Task: estimate the r²SCAN+rVV10 result for Y7In3O2 (I4/mmm).
Answer: formation energy -1.4 eV/atom

Task: estimate the r²SCAN+rVV10 result for a (2 1 0)-oriented SC16 gallium(III) arsenide surface.
Answer: surface energy 0.8 J/m2
In the lab, GaAs (zinc-blende, F-43m) shows a surface energy of 0.86 J/m² ((110) face).

Q: What does r²SCAN give for arsenopyrite-type FeAsTe?
A: The energy of the cheapest swap of two unlike atoms is 0.56 eV.

Q: What does r²SCAN+rVV10 give for monoclinic Al₂Fe₃Ge (C2/m, No. 12)?
A: The density is 6.54 g/cm³, the energy above competing phases is 107 meV/atom, the cohesive energy is 4.47 eV/atom and the states at Fermi level is 0.52 per eV per atom.

Q: What does r²SCAN+U give for Li2CoTi4O4(PO4)4 (P1)?
A: The density is 3.42 g/cm³ and the energy above competing phases is 6 meV/atom.

Q: What does r²SCAN+rVV10 give for orthorhombic CaSrSi (Pnma, No. 62)?
A: The bulk modulus is 38 GPa.

Task: estimate the r²SCAN result for the (110) surface of Ag16Cd8Si7CS32 (Cm).
Answer: surface energy 0.3 J/m2

Q: What does r²SCAN give for a (101̄2)-oriented hexagonal Ga₄LaSr surface (P6/mmm, No. 191)?
A: The work function is 3.6 eV.

Q: What does r²SCAN give for a (1 1 0)-oriented tetragonal Ni₂Fe₅ surface (I4/mmm, No. 139)?
A: The work function is 4.8 eV.

Q: What does PBEsol ΔSCF, scaled to measurement give for tetragonal Sr₂H₂Te (I4/mmm, No. 139)?
A: The estimated energy of Ce³⁺'s lowest 4f-5d absorption is 2.20 eV.

Q: What does HSE06, as a correction to r²SCAN+U+rVV10 give for the (001) surface of Rb2MnF4 (I4/mmm)?
A: The ionisation energy by HSE06 is 4.67 eV and the electron affinity by HSE06 at the most stable face is -0.31 eV.

Task: estimate the r²SCAN result for the (001) surface of PrRh2Ge2 (I4/mmm).
Answer: surface energy 1.2 J/m2

Task: estimate the r²SCAN+rVV10 result for orthorhombic InZn₃CuS₅ (C222₁, No. 20).
Answer: net magnetic moment 0.0 μB/atom

Q: What does r²SCAN+rVV10 give for Y7Cu3Te12 (P1)?
A: The formation energy is -1.3 eV/atom.

Q: What does r²SCAN give for a (0001)-oriented hexagonal Ni₃MnSc₂ surface (P6₃/mmc, No. 194)?
A: The surface energy is 1.9 J/m2.

Task: estimate the r²SCAN result for cubic BiInTi₆ (Pm3̄, No. 200).
Answer: net magnetic moment 0.9 μB/atom

Q: What does the study of doping limits (r²SCAN+rVV10, against HSE06's band edges) give for CuAlSnS4 (Imma)?
A: The n-type doping limit below the conduction-band bottom is -0.06 eV, the p-type doping limit above the valence-band top is 0.53 eV and the lower doping limit is -0.06 eV.

Q: What does r²SCAN+rVV10 give for monoclinic Nb₄PdCo₂S₁₂ (C2/m, No. 12)?
A: The barrier to sliding is 4.62 meV/Å² and the barrier to sliding, at the harder gap if there are two is 4.62 meV/Å².

Q: What does r²SCAN give for orthorhombic Sn₂Ir₂Sr₃ (Pbcm, No. 57)?
A: The bulk modulus is 62 GPa.

Q: What does r²SCAN give for Cu24RhTi3Mo4Se32 (I-42m)?
A: The bulk modulus is 37 GPa.

Task: estimate the r²SCAN result for the (100) surface of Nd2Rh4In3 (Cmce).
Answer: surface energy 1.4 J/m2

Q: What does HSE give for monoclinic CsAs₃O₈ (C2/c, No. 15)?
A: The theoretical band gap is 4.7 eV.

Q: What does r²SCAN give for hexagonal AlCo₃U₂ (P6₃/mmc, No. 194)?
A: The theoretical band gap is 0.0 eV.

Q: What does band alignment in G0W0 (on r²SCAN's bands) give for a (0 0 1)-oriented orthorhombic Na₂CsF₃ surface (Immm, No. 71)?
A: The ionisation energy by G0W0 at the most stable face is 9.02 eV and the electron affinity by G0W0 is -1.19 eV.

Q: What does r²SCAN+rVV10 give for rhombohedral Sc₃Te₂S₂ (R3̄m, No. 166)?
A: The net magnetic moment is 0.0 μB/atom.

Q: What does r²SCANh give for cubic Mg₁₆OS₁₅ (I4̄3m, No. 217)?
A: The formation energy is -1.7 eV/atom.

Task: estimate the r²SCAN+rVV10 result for cubic Ga₂Sc₆O (Fm3̄m, No. 225).
Answer: formation energy -1.1 eV/atom

Q: What does r²SCAN give for an interstitial chlorine atom in tetragonal Pt₄Pd₄Nb (I4/mmm, No. 139)?
A: The binding energy of one added Cl atom is -4.51 eV, the volume that one added Cl atom takes up is 26.4 Å³ and the change of the cell's net moment with one Cl atom added is 0.00 μB.

Q: What does r²SCAN give for tetragonal Li₆WN₄ (lithium nitridotungstate) (P4₂/nmc, No. 137)?
A: The density is 4.31 g/cm³ and the cohesive energy is 4.23 eV/atom.

Q: What does r²SCAN give for tetragonal V₅Ge₃ (I4/mcm, No. 140)?
A: The volume is 14 Å³/atom.
In the lab, V5Ge3 (P63/mcm) shows a volume of 14.23 Å³/atom (diffraction).

Q: What does HSE give for α-strontium metatantalate?
A: The theoretical least direct gap is 4.86 eV.
In experiments on it, the band gap is 4.4 eV (orthorhombic).

Q: What does r²SCAN give for RbMn4O8 (C2/m)?
A: The density is 5.10 g/cm³, the energy above competing phases is 9 meV/atom, the cohesive energy is 4.87 eV/atom and the states at Fermi level is 0.24 per eV per atom.